Calculated properties

At the r2SCAN level, a neutral Fe vacancy in Fe3Pt7 (C2/m) (Fe-rich) shows a defect formation energy of 1.94 eV.
At the r2SCAN+rVV10 level, calcium orthostannate (110) (Pbam, #55) shows a VBM depth below vacuum (semi-local functional) of 4.74 eV and a semilocal EA of 1.23 eV.
In the lab, Cs2AgBiBr6 (cubic double perovskite (elpasolite), Fm-3m) shows an ionisation energy of 6.22 eV (film, ultraviolet photoelectron spectroscopy). At the r2SCAN+rVV10 level, cesium silver bismuth bromide double perovskite (110) shows a semilocal EA of 4.29 eV and a VBM depth below vacuum (semi-local functional) of 5.88 eV.
At the r2SCAN level, Pt1 Si1 Th1 (I41md, #109) shows an enthalpy of formation of -1.26 eV atom⁻¹.